Simulation summary

formula & space group & case & functional & calculated VBM–CBM gap [eV] & experiment \\
\hline
Ti$_{4}$HfSe$_{10}$ & P-3m1 & +1.6% biaxial strain in (0001), no Poisson relaxation & DFT (PBE) & 0.0 & - \\
Al$_{2}$YLaO$_{6}$ & R32 & -1.2% [0001] uniaxial strain & DFT (PBEsol) & 4.5 & - \\
PdIrGeSi & Pm & - & DFT (r2SCAN) & 0.0 & - \\
ZrPCl & P3m1 & +0.8% isotropic strain within the (0001) plane & HSE06@PBE & 2.6 & - \\
SnZrBa$_{2}$O$_{6}$ & P4/mmm & in the Sr$_{2}$ZrSnO$_{6}$ lattice & DFT (PBEsol) & 3.8 & unstrained BaZr0.5Sn0.5O3 (alloy, Pm-3m): band gap = 4.2 eV (UV-vis diffuse reflectance at room temperature) \\
Ga2AlAs3 & Imm2 & +2% uniaxial strain along [010] & B3LYP & 1.9 & - \\
SnCdGe$_{2}$O$_{4}$ & I4mm & in the MgSnGe$_{2}$O$_{4}$ lattice & r2SCAN+rVV10 & 0.3 & - \\
B4 zinc(II) oxide & - & - & PBE+D3 & 0.7 & band gap = 3.35 eV (hexagonal) \\
CsCl-type cesium hydride & - & [110]–[001] shear strain: +2.25% & PBE0 & 4.2 & CsH (Fm-3m): band gap = 4.4 eV (at zero pressure) \\
AlAg & P-6m2 & +2.4% biaxial strain in (0001), no Poisson relaxation & DFT (PBE) & 0.0 & - \\
B$_{6}$N$_{5}$P & Cm & - & rev-vdW-DF2 & 0.0 & - \\
cinnabar mercuric telluride & - & - & hybrid DFT (HSE06) & 0.8 & HgTe (F-43m): band gap = 0.0 eV (300 K) \\
AuTh & Cmcm & in the ThRh lattice & DFT (PBEsol) & 0.0 & - \\
GaIn$_{7}$TeSe$_{7}$ & P3m1 & [11-20]–[1-100] shear strain: +4.5% & DFT (LDA) & 0.0 & - \\
Al2PSb & P3m1 & - & DFT (r2SCAN) & 0.7 & - \\
In3AlN2Sb2 & Cmm2 & at 2 GPa & rev-vdW-DF2 & 0.0 & - \\
SnSiO$_{4}$ & Cmmm & at p = 6 GPa & DFT (PBE) & 2.2 & - \\
rock-salt lead(II) telluride & - & - & HSEsol & 1.2 & band gap = 0.31 eV (cubic, 298 K) \\
LaLuAl2O6 & Pmma & -3.6% biaxial strain in the (010) plane & PBE+D3(BJ) & 3.8 & - \\
AgTi$_{2}$ & I4/mmm & +3% [110] uniaxial strain & PW91 & 0.0 & - \\
Al$_{2}$InN$_{3}$ & P3m1 & - & GW (G₀W₀@PBE) & 2.3 & - \\
Ga$_{4}$SeS$_{3}$ & P3m1 & - & HSE06@PBE & 2.1 & - \\
SnSi$_{7}$C$_{8}$ & P3m1 & -1.6% isotropic strain within the (0001) plane & HSE06@PBE & 1.5 & - \\
GaAlNP & Cm & -1% biaxial strain in the (010) plane & HSE06@PBE & 1.1 & - \\